First-principles data

compound; space group; theory; volume per atom [Å³ per atom]; observed
Y3Rh2As2; R-3m; PBE; 23.1; -
AlBGe2Mn5; Cmcm; r2SCAN; 12.6; -
AsCuGeTi; P4/nmm; PBE; 15.4; -
BeMgO4Si; I-4; PBE; 10.5; -
Tl2Au2HfSe4; P42/nnm; r²SCAN+rVV10; 27.1; -
CaCdPb; P-62m; PBE; 28.7; -
Cs3SbS2F4; C2; r2SCAN; 26.8; -
CrNi3B4; Pmm2; r2SCAN; 8.0; -
B4ScV; Cmmm; PBE; 9.2; -
AgF3Ni; Pmn21; r²SCAN+U; 12.6; -
Be4MgN4Zn; P2/m; HSEsol; 7.5; -
AgAl2LiTe4; I-4; r²SCAN+rVV10; 29.9; -
S3SnTl2; C2/m; r²SCAN+rVV10; 26.6; volume = 27.15 Å³/atom (diffraction)
LaPS; Pnma; r²SCAN+rVV10; 23.1; -
Cs2I6LiY; Fm-3m; r²SCAN+rVV10; 41.7; -
Pa2RhSb4; P-4m2; r²SCAN+rVV10; 24.8; -
YNi2Be3; P6/mmm; r2SCAN; 12.2; -
CaPbZn; P63/mmc; r2SCAN; 26.1; -
Cr(NH2)2; C2/c; r²SCAN+rVV10; 8.3; -
Mn4PdPt; P4/mmm; r2SCAN; 14.8; -
Cs2S3Se2Sn2; P-43m; r2SCAN; 42.7; -
Br2ClCsPb; Pnma; r²SCAN+rVV10; 37.7; -
CsHg2GaF6; I-4; HSE06; 22.9; -
Cs2Cu3F12Zr; P21/m; r2SCAN; 15.8; volume = 16.13 Å³/atom (125 K, diffraction)
N2TeU2; I4/mmm; r2SCAN; 19.5; volume = 19.80 Å³/atom (diffraction)
BiLiO2; C2/c; r2SCAN; 14.8; BiLiO2 (Ibam): volume = 14.51 Å³/atom (diffraction)
Fe2O6ScV; R3; r²SCAN+U; 10.5; -
ArF4Fe; P21/c; r²SCAN+rVV10; 16.5; -
CaPt2Zn3; Cmcm; r2SCAN; 18.6; -
INO3; P212121; r²SCAN+rVV10; 18.4; -
MgZr2Tl; P4/mmm; r2SCAN; 21.9; -
FN3Na2; R-3m; r2SCAN; 13.2; -